Calculated properties

compound & space group & case & theory & remark & result & lab value \\
\hline
tritin tetroxide & P2$_{1}$/c & substitutional zirconium on the tin site (6-fold site), 8.33% Zr substitution & rVV10 & - & calculated maximum bandgap in the neighbourhood of the Fermi energy 2.063 eV; calculated gap between the highest occupied and lowest unoccupied levels 2.063 eV & Sn3O4 (P21/c): band gap 2.46 eV (powder, nanostructure, UV-vis diffuse reflectance) \\
PtPd$_{2}$Al & I4/mcm & - & EAM (force field) & doubtful & bulk modulus 202 GPa & - \\
TaP & I41md & neutral P interstitial, 36-atom cell & HSE06 & - & calculated gap between the highest occupied and lowest unoccupied levels 0.000 eV & - \\
InSn$_{3}$ & I4/mmm & substitutional cadmium on the indium site, substituted fraction x = 1/9 & LDA & - & mean density of states in a window of roughly ±0.4 eV centred on E$_{F}$ 0.498 states/eV per atom & - \\
Ba$_{2}$Au$_{3}$Sn$_{4}$As & P$\bar{4}$m2 & neutral gold on the tin site (site 1 of 3), supercell size: 30 atoms & SG4 & - & mean density of states in a window of roughly ±0.4 eV centred on E$_{F}$ 0.447 states/eV per atom & - \\
(110)-oriented InNiGe surface & F$\bar{4}$3m & 4.2 Å thick & r2SCAN & - & mean density of states in a window of roughly ±0.2 eV centred on E$_{F}$ 0.537 states/eV per atom & - \\
Sr$_{2}$SbNO$_{3}$ & Cmcm & - & r2SCAN & doubtful & harmonic mean of the directional hole effective masses 0.793 m0 & - \\
Sr$_{2}$Pt$_{3}$Sn & R$\bar{3}$m & - & OFR2 & - & mean density of states in a window of roughly ±0.4 eV centred on E$_{F}$ 0.451 states/eV per atom & - \\
ordered Mo$_{2.5}$W$_{0.5}$Ir$_{2}$Ni & Cm & - & r2SCAN & - & average distance d$_{avg}$ from Mo to the 12 nearest atoms 2.727 Å; average distance d$_{avg}$ from W to the 12 nearest atoms 2.712 Å & - \\
TaNbAgS$_{4}$ & P3m1 & free-standing 2D crystal, 1-layer-thick film & r2SCAN+D3(BJ) & - & mean density of states in a window of roughly ±0.2 eV centred on E$_{F}$ 0.361 states/eV per atom & - \\
BiGaO3 & Pnma & - & SevenNet-0 (machine-learned potential) & - & lowest zone-centre optic mode frequency (negative when imaginary) -51.72 cm-1 & - \\
TaNb$_{2}$Ru$_{5}$ & Pbam & - & PBEsol & without LO-TO splitting & highest optical phonon frequency at Γ 257 cm-1 & - \\
Rh$_{2}$NiInC & P4/mmm & - & HSE03 & - & V/N 12.8 Å^3/atom & - \\
MgZrPtAg & F$\bar{4}$3m & substitutional titanium on the zirconium site, substituted fraction x = 1/8 & PBEsol & - & energy of substitution 0.41 eV & - \\
(100)-oriented TaPt surface & Pmma & 11.5 Å thick & r2SCAN+rVV10 & - & E$_{surf}$ 2.76 J m-2 & - \\
HfTa$_{3}$C$_{2}$As$_{2}$ & P3m1 & - & r2SCAN & - & a 3.347 Å; lattice parameter c 11.96 Å & - \\
Ru2ZnAl3 & P4/mmm & (110) surface, 8.8 Å film & HSE06 & - & mean density of states in a window of roughly ±0.2 eV centred on E$_{F}$ 0.241 states/eV per atom & - \\
(100)-oriented La$_{2}$NBi surface & P4/nmm & 4.8 Å thick & BLYP & - & conduction band minimum below the vacuum level 1.68 eV & - \\
(001)-oriented silver metaborate surface & C2/c & 9.5 Å thick & r2SCAN+rVV10 & - & ionization energy 6.54 eV & - \\
CaPdO3 & Cmcm & neutral O vacancy (4-fold site), 30-atom cell, from the pure elements & optB86b-vdW & doubtful: it includes the strain energy of another functional's geometry & E$_{f}$ 2.40 eV & - \\
VPd & - & thin (001)-oriented layer, ≈12 Å thick, Pd → Ni substitution at the outermost Pd sites & HSE03 & - & mean density of states in a window of roughly ±0.2 eV centred on E$_{F}$ 1.048 states/eV per atom & - \\
UIrSn & P$\bar{6}$2m & - & r2SCAN-L & - & mean density of states in a window of roughly ±0.4 eV centred on E$_{F}$ 1.037 states/eV per atom; electron spin polarization in an energy window around E$_{F}$ 71.57 %; maximum local spin moment 2.239 μB & - \\
(010)-oriented La$_{3}$Ir$_{3}$Ga$_{2}$ surface & Cmcm & 11.8 Å thick & HSE12s & - & mean density of states in a window of roughly ±0.2 eV centred on E$_{F}$ 0.426 states/eV per atom & - \\
(110)-oriented wolframite-type magnesium molybdate surface & - & 10.9 Å thick & HISS & - & conduction band minimum below the vacuum level 4.50 eV & - \\